We ran LDA on Cd3Mg2SeTe4 (space group #107) and found that its electronic DOS in a window of about ±0.2 eV centered on the Fermi energy is 0.310 states/eV per atom.
We ran EAM (force field) on Ta7Cu6 (space group R-3m) and found that its average volume per atom is 14.9 Å^3/atom.
We ran PBEsol on Cd5OTe4 (space group #119) (external pressure of 0.5 GPa) and found that its harmonic average of the effective mass of holes over crystal directions is 0.709 m₀.
When P2O2Se (space group I4/mmm) is calculated with PBEsol, the minimum optical phonon frequency ω_min at the Γ point (imaginary modes negative) is -396.3 cm⁻¹.
When ScKTe4 (space group #125) (lattice fixed to that of KGdTe4) is calculated with HSE06, the calculated direct gap E_g,dir is 1.406 eV.
We ran rSCAN on IrBaGeO6 (space group #149) (under biaxial strain of -1% in the (0001) plane) and found that its calculated electronic band gap is 0.00 eV.
We ran PBEsol on HfPt6Ge4 (space group #187) and found that its average volume per atom is 16.1 Å^3/atom.
When Te (space group #221) is calculated with MACE-MPA-0 (machine-learned potential), the average volume per atom is 32.6 Å^3/atom. In experiments on Te (P3121), the volume is 34.00 Å³/atom (diffraction).